According to DFT (PBEsol), Ta₃V in P2/m, monoclinic has a volume of 17 Å³ per atom.
At the DFT (LDA) level, rocksalt MgTe shows a volume of 25 Å³ per atom. In the lab, MgTe (P63mc) shows a volume of 33.00 Å³/atom (diffraction).
According to MACE-MPA-0 (machine-learned potential), BiFeO3 in R3m (at 4 GPa) has a volume of 13 Å³ per atom. Experimentally, BiFeO3 (R3c) at ambient pressure has a volume of 12.40 Å³/atom (10 K, diffraction).
According to DFT (PBEsol), Li₂MnF₆ in P-3m1, trigonal (biaxial ε_∥ = -2%, (0001) plane) has a volume of 10 Å³ per atom. When unstrained Li2MnF6 (P-3m1) is measured, the volume is 10.44 Å³/atom (diffraction).
At the PET-OMat-S (machine-learned potential) level, Co₂PdSi₆ in P-3m1, trigonal shows a volume of 14 Å³ per atom.
According to GFN1-xTB (tight binding), InGa₂P₂As in P3m1, trigonal (pressurized to 2 GPa) has a volume of 23 Å³ per atom.
According to DFT (PBEsol), Nb₂CN in P-3m1, trigonal (biaxial ε_∥ = +1%, (0001) plane) has a volume of 11 Å³ per atom.
According to DFT (r2SCAN), Bi-V has a volume of 31 Å³ per atom. In experiments on Bi (R-3m), the volume is 35.07 Å³/atom (78 K, diffraction).
At the MACE-MPA-0 (machine-learned potential) level, La2O3 in Pbcn shows a volume of 17 Å³ per atom. In the lab, La2O3 (Ia-3) shows a volume of 18.62 Å³/atom (diffraction).
At the revPBE level, GaAl₂ in I4/mmm, tetragonal shows a volume of 17 Å³ per atom.
According to DFT (PBEsol), NaLi₂F₃ in Immm, orthorhombic has a volume of 10 Å³ per atom.
According to DFT (PBEsol), GaIn₂P₃ in Cmcm, orthorhombic has a volume of 23 Å³ per atom.
According to MS2, YbTe in Fm-3m, cubic has a volume of 31 Å³ per atom. Measurements on it find a volume of 32.31 Å³/atom (diffraction).
At the DFT (PBE) level, InAu2Sb3 in Imm2 shows a volume of 29 Å³ per atom.
At the PET-OMat-S (machine-learned potential) level, cubic SrMoO3 in Pm-3m shows a volume of 13 Å³ per atom.
According to PET-MAD-S 1.6 (machine-learned potential), ZrVW in Imma has a volume of 18 Å³ per atom.
At the PBE+D3(BJ) level, In₃Se₂S in Cm, monoclinic (biaxial ε_∥ = +2%, (100) plane) shows a volume of 29 Å³ per atom.
According to DFT (PBEsol), LiLu₂Pt in Fm-3m, cubic has a volume of 20 Å³ per atom.
At the rVV10 level, ordered Al₀.₅Ga₀.₅ in P4/mmm, tetragonal shows a volume of 18 Å³ per atom.
At the rev-vdW-DF2 level, ScB₃N₄ in Pmm2, orthorhombic (pressurized to 1.5 GPa) shows a volume of 9 Å³ per atom.
At the MACE-MPA-0+D3(BJ) (machine-learned potential) level, Y₃Si₆N₁₁ in P4bm, tetragonal (pressurized to 6 GPa) shows a volume of 11 Å³ per atom.
At the PET-MAD-S 1.6 (machine-learned potential) level, CuPt-ordered In₀.₅Ga₀.₅Sb shows a volume of 32 Å³ per atom.
At the PBE+D3(BJ) level, WMoS2Se2 in P3m1 shows a volume of 18 Å³ per atom.
At the DFT (r2SCAN) level, ordered Cd₀.₅Zn₀.₅Se in P3m1, trigonal (pressurized to 4 GPa) shows a volume of 24 Å³ per atom.